Zr3AlC4 (Pm-3m, No. 221) by linear response in r2SCAN => electron-phonon coupling constant 0.54
BaCa6Mg6 (R3m, No. 160), spin-orbit: if heavy by linear response in r2SCAN => electron-phonon coupling constant 0.31
Sr2Mg5Ag5 (Pmmm, No. 47) by linear response in r2SCAN => electron-phonon coupling constant 0.32
Sc2NiGaGe5 (Amm2) by linear response in r2SCAN => electron-phonon coupling constant 0.48
CaIn7 (Fm-3m) by linear response in PBEsol => electron-phonon coupling constant 0.84
Sc3Mg2Pd3 (P63/mcm) by linear response in r2SCAN => electron-phonon coupling constant 0.61
Ba2Zn6Ge3 (P-62m, No. 189) by linear response in PBEsol => electron-phonon coupling constant 0.52
LaRhGa4Ge2 (P4/mmm) by linear response in PBEsol => electron-phonon coupling constant 0.59
NbTcAl (P4/nmm, No. 129) by linear response in r2SCAN => electron-phonon coupling constant 0.20
rock-salt ScS (Fm-3m), spin-orbit: if heavy by linear response in r2SCAN => electron-phonon coupling constant 0.89 [observed: electron–phonon coupling constant = 0.61 (rocksalt, ceramic, by McMillan's formula, specific heat with McMillan formula)]
YIn7 (Fm-3m, No. 225) by linear response in PBEsol => electron-phonon coupling constant 0.65
SrPd2Zn3 (P6/mmm, No. 191) by linear response in r2SCAN => electron-phonon coupling constant 0.40
Mg2TiN2 (P-3m1, No. 164) by linear response in r2SCAN => electron-phonon coupling constant 0.36
CaSmGa4 (F-43m, No. 216) by linear response in r2SCAN => electron-phonon coupling constant 0.55
indium (I4/mmm, No. 139) by linear response in r2SCAN => electron-phonon coupling constant 1.13 [observed: electron–phonon coupling constant = 0.85 (point-contact (transport-like) lambda, free-electron model, point-contact spectroscopy)]
Sc4RuAl3 (P4/mmm, No. 123) by linear response in r2SCAN => electron-phonon coupling constant 0.16
Sc5ZrN4 (C2/m, No. 12) by linear response in r2SCAN => electron-phonon coupling constant 0.24
ErTl (Pm-3m, No. 221) by linear response in r2SCAN => electron-phonon coupling constant 0.42
Nb2BN (Cmcm, No. 63) by linear response in PBEsol => electron-phonon coupling constant 0.49
Sc2ZrN3 (Immm, No. 71) by linear response in r2SCAN => electron-phonon coupling constant 0.35
ScPdGa (Pnma, No. 62) by linear response in r2SCAN => electron-phonon coupling constant 0.63
Ti2Zn3Al3 (Pmmm) by linear response in PBEsol => electron-phonon coupling constant 0.16
Sn4As3 (R-3m) by linear response in PBEsol => electron-phonon coupling constant 0.44
MgTi4N5 (C2/m, No. 12), spin-orbit: if heavy by linear response in r2SCAN => electron-phonon coupling constant 0.73